First-principles data

3C-SiC (F-43m), +1% biaxial strain in the (111) plane by GFN1-xTB (tight binding) → computed smallest direct gap 3.761 eV; vs lab value: unstrained SiC (cubic, F-43m): smallest direct gap = 6.0 eV (300 K)
AlSiTe3 (C2/m), (001) biaxial strain, ε∥ = +1.5%, ε⊥ = 0 by r²SCAN+rVV10 → computed smallest direct gap 1.492 eV
MgHg4STe4 (Imm2), [001] axis strained uniaxially by -1% by DFT-HSE06 → computed smallest direct gap 0.331 eV, strain-induced change in total energy 0.248 meV/atom, uniaxial tensile stress (negative in compression) -0.241 GPa
FrCsAt2 (P4/mmm), (001) in-plane biaxial strain of -0.8% by SCAN0 → computed smallest direct gap 4.604 eV
CaBi2SnO6 (R3), +1% uniaxial strain along [11-20] by DFT-PBEsol → computed smallest direct gap 3.117 eV
CsH2N (P1) by HISS+SOC → computed smallest direct gap 3.895 eV
1T-hafnium(IV) sulfide by HSE06+D3 → computed smallest direct gap 2.829 eV
Ba3CaO4 (Cmmm) by DFT-HSE06 → computed smallest direct gap 3.191 eV
CuInGeS4 (I-4), (100) in-plane biaxial strain of +1% by DD-RSH-CAM → computed smallest direct gap 2.913 eV
Lu5YO9 (P3m1) by DD-r²SCANH → computed smallest direct gap 6.668 eV
BeMg3SeTeS2 (Cm), [010] axis strained uniaxially by -0.8% by DFT-HSE06 → computed smallest direct gap 3.385 eV
CaAuF5 (P-1), (001) in-plane biaxial strain of +1% by vdW-DF-cx → computed smallest direct gap 2.452 eV
theta-aluminum(III) oxide by M05-2X → computed smallest direct gap 10.54 eV; vs lab value: Al2O3 (sapphire, R-3c): band gap = 9.0 eV (300 K)
BaPb2O3 (Imma) by DSH → computed smallest direct gap 2.756 eV
Y2Ga2AlAs5 (R3m) by LC-ωPBE → computed smallest direct gap 5.669 eV
chalcopyrite zinc tin antimonide, (110) in-plane biaxial strain of +0.75% by HISS → computed smallest direct gap 0.778 eV, strain-induced change in total energy 1.197 meV/atom, mean in-plane stress σ∥ (positive = tensile) 0.821 GPa; vs lab value: unstrained ZnSnSb2 (chalcopyrite, I-42d): band gap = 0.4 eV (298 K)
InAlSb2 (R3m) by DFT-HSE06 → computed smallest direct gap 1.022 eV
MgGa2SnN4 (I-42m) by HSE12s → computed smallest direct gap 2.699 eV, directional harmonic mean hole mass ⟨1/mh*⟩⁻¹ 0.454 m_0, modulus of rigidity (Hill average) 90.40 GPa, aggregate Young's modulus Y (VRH) 231.1 GPa, c11 235.5 GPa, c12 139.3 GPa
BaNiO3 (barium nickel trioxide) (P63mc), (0001) biaxial strain, ε∥ = +2%, ε⊥ = 0 by DFT-HSE06 → computed smallest direct gap 3.201 eV
HgZnS2 (P3m1) by LC-ωPBE → computed smallest direct gap 6.144 eV
Li2AgCl3 (Immm) by DFT-HSE06 → computed smallest direct gap 4.527 eV
Ga3AlN4 (I-42m), (001) in-plane biaxial strain of +2.4% by DFT-HSE06 → computed smallest direct gap 3.358 eV; vs lab value: Ga3AlN4 (alloy, P63mc): band gap = 3.95 eV (film, 106 nm, 300 K, spectroscopic ellipsometry)
MgHgZnCdTe4 (Cm), (010) in-plane biaxial strain of -1% by DFT-HSE06 → computed smallest direct gap 1.398 eV, strain-induced change in total energy 1.401 meV/atom, mean in-plane stress σ∥ (positive = tensile) -0.669 GPa
SnBi4S7 (P-3m1) by PBE0 → computed smallest direct gap 1.691 eV